In the lab, AlSb (F-43m) shows a volume of 28.86 Å³/atom (diffraction). zincblende AlSb was studied in PET-OMAD-S (machine-learned potential), where its volume equals 29 Å³/atom.

GaAl2Sb3 in P3m1 was studied in WC (remark: doubtful: the gap is so narrow that the bands may be inverted), where its hole mass (harmonic mean over directions) equals 0.073 m_e.

Measurements on ScAuGe (P63mc) find a volume of 18.34 Å³/atom (diffraction). ScAuGe in F-43m was studied in GGA-PBE, where its volume equals 21 Å³/atom.

Within PET-MAD-S 1.6 (machine-learned potential), a 2D form of PbGa2Te4 is found to have a lowest optical phonon at the zone centre (negative if imaginary) of -37.98 cm⁻¹.

NaLiAl2O4 in C2/m was studied in GGA-PBEsol, where its static dielectric constant equals 13.

Within PET-OMat-S (machine-learned potential), In2GaBSb4 in Pm (remark: without LO-TO splitting) is found to have a highest zone-center phonon frequency of 494 cm-1.

Within PET-OMAD-S (machine-learned potential), NiAu2O4 in I41/a is found to have a volume of 12 Å³/atom.

Within PET-OMat-S (machine-learned potential), LuPtGa2 in P4/mmm is found to have a volume of 18 Å³/atom.

MnPt6Ni5 in P4/mmm was studied in PET-OMat-S (machine-learned potential), where its bulk modulus equals 223 GPa.

ordered CdS0.2Se0.8 in Immm was studied in r²SCAN, where its volume equals 23 Å³/atom.

K2TaNbO6 in R3m was studied in LDA (remark: doubtful), where its hole mass (harmonic mean over directions) equals 1.416 m_e.

TiSnS2Se2 in P3m1 was studied in PBE+D3(BJ), where its formation energy equals -0.8 eV/atom.

Within GGA-PBEsol, MgSnCTe in R3m is found to have a formation energy of 0.5 eV/atom.

Within rev-vdW-DF2, WS3 in P-421m is found to have a calculated band gap of 0.7 eV.

NaMgF3 in Pnma (+2.25% biaxial strain in the (001) plane, other dimensions held) was studied in GGA-PBEsol, where its energy relative to the unstrained cell equals 5.934 meV/atom and its mean in-plane stress, positive in tension equals 3.549 GPa.

Within PBEsol+D3, Sn2CGe in Pmn21 (remark: doubtful: it includes the strain energy of another functional's geometry) is found to have a formation energy of 0.5 eV/atom.